First-principles data

[GGA-PBE] orthorhombic tantalum monosulfide (TaS) (No. 62): volume = 15.9 Å³ per atom
[GGA-PBE] PbNbO3 (I4/m): volume = 16.3 Å³ per atom
[MACE-MPA-0+D3(BJ) (machine-learned potential)] trigonal ordered In0.75Al0.25N (No. 156): volume = 14.4 Å³ per atom
[GGA-PBE] tetragonal VCrLa2O6 (No. 123): volume = 11.9 Å³ per atom
[SevenNet-0 (machine-learned potential)] hexagonal zinc silicon nitride (ZnSiN2) (No. 187): volume = 10.3 Å³ per atom
[GGA-PBEsol] tetragonal Zn2NaGe2 (No. 139): volume = 18.7 Å³ per atom
[GGA-PBE] PdAu (Pm-3m): volume = 16.7 Å³ per atom
[PET-OMAD-S+D3(BJ) (machine-learned potential)] NaBiSeTe (P3m1): volume = 33.3 Å³ per atom
[GGA-PBEsol] orthorhombic dicalcium germanide: volume = 27.0 Å³ per atom [expt.: Ca2Ge (P63mc): volume 31.39 Å³/atom (diffraction)]
[r2SCAN meta-GGA] cubic zirconium diselenide (ZrSe2) (No. 225): volume = 23.8 Å³ per atom
[r2SCAN meta-GGA] trigonal ordered CdSe0.75Te0.25 (No. 156), +3% axial strain in the [0001] direction: volume = 30.7 Å³ per atom
[GGA-PBEsol] ZrTiO4 (P-4m2), at 2.5 GPa: volume = 10.3 Å³ per atom
[r2SCAN+D3(BJ)-ATM] monoclinic IrTaO4 (No. 14): volume = 10.2 Å³ per atom
[GGA-PBEsol] orthorhombic Ti2TaBa3O9 (No. 65), +1% axial strain in the [001] direction: volume = 13.0 Å³ per atom
[MACE-MPA-0 (machine-learned potential)] Cs2ScTlCl6 (Fm-3m): volume = 35.4 Å³ per atom
[PET-OMat-S (machine-learned potential)] willemite-II Si3N4 (I-43d): volume = 9.8 Å³ per atom [expt.: Si3N4 (P63/m): volume 10.39 Å³/atom (150 K, diffraction)]